Simulation summary

r2SCAN gives the (0001) surface plane of Ni2Cu2Zn3Sn (space group P63/mmc) (remark: on (0001), next to Ni) a r2SCAN E_act for H2_ads dissociation of 0.19 eV and a r2SCAN TS energy for H2 dissociation relative to the gas-phase molecule and clean surface of -0.19 eV. HSE06 gives Be5TiN4 (space group R3m) a computed minimum direct band gap of 2.26 eV. r2SCAN predicts that a neutral N vacancy in MnTh2N3 (space group Immm) has a total magnetic moment difference (cell with one vacancy minus perfect cell) of 0.00 μ_B. r2SCAN gives SrIr2B2 (space group Fddd) an enthalpy of formation of -0.73 eV atom⁻¹. r2SCAN+rVV10 predicts that the (20-1) surface plane of AlTe (space group C2/m) has a surface energy σ of 0.11 J m-2. vdW-DF-cx predicts that the (100) surface plane of TiTe3 (space group P21/m) has an E_vac − EF of 4.83 eV. r2SCAN gives Rb2La2Ti3O10 (space group P21/c) a total magnetic moment per atom of 0.00 μB/atom. r2SCAN predicts that Y26Ni4Co9PdSi13I25 (space group R3) has a shear modulus μ of 13 GPa and a Young's modulus of 33 GPa. r2SCAN predicts that the (11-20) surface of Al4Cr10O21 (space group R3) (remark: may be polar) has a surface energy σ of 2.44 J m-2. HSE06 predicts that Li10RhIrPd8In12 (space group F-43m) has a computed energy gap of 0.00 eV. r2SCAN gives Mg2Sn3O8 (space group P63mc) an EST(h⁺) of 0.87 eV and an energy of the self-trapped hole level above the valence band maximum of 2.03 eV. HSE06 predicts that LiCu3ZnSi2S7 (space group P1) has a computed energy gap of 3.01 eV. r2SCAN+U predicts that WMoO6 (space group P21) has a total magnetic moment per atom of 0.00 μB/atom. r2SCAN gives MgPd4 (space group Cmmm) a bulk elastic modulus of 151 GPa. derived from the study of a defect (r2SCAN, against HSE06's band edges), and from the study of self-trapping (r2SCAN, with the carrier's self-interaction removed) predicts that RaSi3O7 (space group P21) has a hole-to-proton replacement energy of -1.47 eV. In the lab, PdF2 (P42/mnm) shows a volume of 13.87 Å³/atom (diffraction). HSE06 gives PdF2 (space group P21/c) a cell volume per atom of 16.2 A^3/atom.